Computed values

[PET-OMat-S (machine-learned potential)] hexagonal PtNi (No. 187): enthalpy of formation = -0.02 eV atom⁻¹; vs measured: PtNi (P4/mmm): formation enthalpy -19 kJ/mol (298 K, calorimetry)
[LAK] RuCoPdSi6 (I4mm): electronic density of states near the Fermi level (within about 0.2 eV) = 0.414 states/eV per atom
[MACE-MPA-0 (machine-learned potential)] ScAlSi2O7 (C2): K_0 = 167 GPa
[vdW-DF-cx] rhombohedral Ni2TiSrAs2 (No. 160): cell volume per atom = 18.3 Å3/atom
[PET-OMAD-S (machine-learned potential)] MgZnSi2O6 (R3): single-crystal elastic constant C44 = 66.81 GPa
[SevenNet-0 (machine-learned potential)] monoclinic ZrSrC4 (No. 12): isotropic shear modulus μ (Hill approximation) = 29.63 GPa, modulus of elasticity (Hill average) = 80.79 GPa, Poisson's ratio (Voigt–Reuss–Hill average) = 0.363, polycrystalline longitudinal sound velocity = 5.598 km/s, shear sound speed (polycrystalline) = 2.595 km/s, Debye characteristic temperature from elastic data = 358.7 K
[PET-OMat-S (machine-learned potential)] rhombohedral YLiTe2 (No. 166) (remark: without LO-TO splitting): highest Γ-point phonon frequency = 220 1/cm
[DFT (PBEsol)] cubic ZrHfSn2O6 (No. 225): electron effective mass = 0.24 m_e
[PBEsol+D3] BiNaCl4, 2D form: E_vac − E_VBM = 7.47 eV
[PET-OMat-S (machine-learned potential)] Ta2Ir (I4/mcm): isotropic shear modulus μ (Hill approximation) = 70.34 GPa, modulus of elasticity (Hill average) = 191.8 GPa, single-crystal elastic constant C11 = 329.9 GPa, single-crystal elastic constant C12 = 228.6 GPa, single-crystal elastic constant C13 = 137.7 GPa, single-crystal elastic constant C33 = 440.0 GPa
[rev-vdW-DF2] hexagonal Sn2WZrS4 (No. 187), +2.25% biaxial strain parallel to (0001): calculated band gap = 0.00 eV
[PBE+D3(BJ)] hexagonal WMoS2Se2 (No. 187): electron effective mass = 0.64 m_e
[DFT (PBEsol)] tetragonal MnNaAs (No. 129), +2.4% biaxial strain parallel to (110): magnetization M = 0.00 μB/atom
[GW (G0W0@LDA)] trigonal Sr3SiSe (No. 156), under an applied pressure of 1 GPa: calculated band gap = 1.13 eV
[PET-OMAD-S (machine-learned potential)] ZnIn (C2/m): K_0 = 52 GPa
[LAK] W3TeO12 (Amm2) (remark: doubtful: it includes the strain energy of another functional's geometry): enthalpy of formation = -2.04 eV atom⁻¹
[MACE-MPA-0 (machine-learned potential)] Pt7NiGe3Si5 (Pm): lowest optical phonon frequency at Γ (imaginary shown as negative) = 31.41 1/cm
[DFT (PBEsol)] C15 ScAl2 (Fd-3m), +1.5% uniaxial strain along [111], other dimensions held: electronic density of states near the Fermi level (within about 0.2 eV) = 0.610 states/eV per atom, strain energy E_s = 2.183 meV/atom, uniaxial stress (tension positive) = 2.554 GPa
[DFT (PBE)] rhombohedral Bi2CuLiS6 (No. 146) (remark: without LO-TO splitting): highest Γ-point phonon frequency = 303 1/cm
[DFT (PBEsol)] monoclinic GePb4C (No. 8): electronic density of states near the Fermi level (within about 0.2 eV) = 0.347 states/eV per atom
[LDA+SOC] hexagonal Al2ZnGeO6 (No. 187): electronic density of states near the Fermi level (within about 0.2 eV) = 0.073 states/eV per atom
[GFN1-xTB (tight binding)] 6H-SiC, +1.8% shear deformation between [11-20] and [0001]: calculated band gap = 2.25 eV; vs measured: unstrained SiC (6H, P63mc): band gap 3.0 eV (298 K)
[SevenNet-l3i5 (machine-learned potential)] proustite Ag3AsS3, under uniaxial strain of +3% in the [0001] direction, other dimensions fixed (remark: doubtful: it relaxed to a cell whose proportions differ from the given one's by over 8%): strain energy E_s = 0.918 meV/atom, uniaxial stress (tension positive) = 0.428 GPa
[DFT (PBEsol)] trigonal AlGa3N4 (No. 156), +1% equibiaxial strain in (0001), other strain components zero: electron effective mass = 0.21 m_e
[r2SCAN meta-GGA] monoclinic Ge4ScBi3Te10 (No. 6): minimum distance from Bi to its nearest neighbors = 2.911 Å, maximum first-shell bond length around bismuth = 3.656 Å
[TPSS] La2GeBr2, sheet: E_vac − E_VBM = 4.70 eV
[DFT (PBEsol)] tetragonal BeHg2S2Se (No. 119) (remark: doubtful: the gap is so narrow that the bands may be crossed or inverted): calculated band gap = 0.08 eV
[r2SCAN meta-GGA] orthorhombic Ti4Si3Ge (No. 69), uniaxial strain ∥ [001]: +2.4%: maximum first-shell bond length around germanium = 2.894 Å, mean ε_trans = -0.639 %
[DFT (PBEsol)] orthorhombic W3Nb (No. 65), -3% biaxial strain parallel to (001): cell volume per atom = 15.5 Å3/atom
[DFT-LDA] cubic PbCsCl3 (remark: doubtful: it includes the strain energy of another functional's geometry): enthalpy of formation = -1.63 eV atom⁻¹
[DFT (PBEsol)] monoclinic Ag2GeO2 (No. 15): lattice constant a = 8.026 Å, lattice parameter b = 8.545 Å, c lattice constant = 5.529 Å, calculated density = 7.079 g cm⁻³, mean nearest-neighbour (NN) spacing = 1.997 Å, angle β between the conventional lattice vectors a and c = 127.6 °
[DFT (PBEsol)] tetragonal VSrSb2 (No. 139) (remark: not the ground state): calculated density = 6.174 g cm⁻³, mean nearest-neighbour (NN) spacing = 2.912 Å, lattice constant a = 4.171 Å, c lattice constant = 23.63 Å, d_avg (Sb site to first-shell neighbours) = 3.024 Å